{"compound": "CuInSe2", "space_group": "I-42d", "method": "HSE06", "remark": "a coarse k-mesh leaves it low", "electronic contribution to the dielectric constant": 7.2, "lab value": "electronic permittivity 8.1 (chalcopyrite, 300 K)"}
{"compound": "AgGaTe2", "space_group": "I-42d", "method": "r2SCAN", "remark": "a coarse k-mesh leaves it low", "electronic contribution to the dielectric constant": 9.2, "lab value": "electronic permittivity 11 (chalcopyrite, along c)"}
{"compound": "ZnGeAs2", "space_group": "I-42d", "method": "r2SCAN", "remark": "a coarse k-mesh leaves it low", "electronic contribution to the dielectric constant": 12.0}
{"compound": "LiF", "space_group": "Fm-3m", "method": "r2SCAN", "remark": "a coarse k-mesh leaves it low", "electronic contribution to the dielectric constant": 2.0, "lab value": "electronic permittivity 1.92"}
{"compound": "CuI", "space_group": "F-43m", "method": "r2SCAN", "remark": "a coarse k-mesh leaves it low", "electronic contribution to the dielectric constant": 5.7, "lab value": "CuI (zincblende, F-43m): electronic permittivity 5.5"}
{"compound": "CaO", "space_group": "Fm-3m", "method": "r2SCAN", "remark": "a coarse k-mesh leaves it low", "electronic contribution to the dielectric constant": 3.5, "lab value": "CaO (NaCl type, Fm-3m): electronic permittivity 3.28"}
{"compound": "Ga2O3", "space_group": "C2/m", "method": "r2SCAN", "remark": "a coarse k-mesh leaves it low", "electronic contribution to the dielectric constant": 3.8, "lab value": "Ga2O3 (β, C2/m): electronic permittivity 3.57"}
{"compound": "CaF2", "space_group": "Fm-3m", "method": "r2SCAN", "remark": "a coarse k-mesh leaves it low", "electronic contribution to the dielectric constant": 2.2, "lab value": "electronic permittivity 2.06 (fluorite, above 10^12 Hz)"}
{"compound": "BaTiO3", "space_group": "P4mm", "method": "r2SCAN", "remark": "a coarse k-mesh leaves it low", "electronic contribution to the dielectric constant": 5.7, "lab value": "BaTiO3 (tetragonal perovskite, P4mm): electronic permittivity 5.3 (single crystal, ellipsometry)"}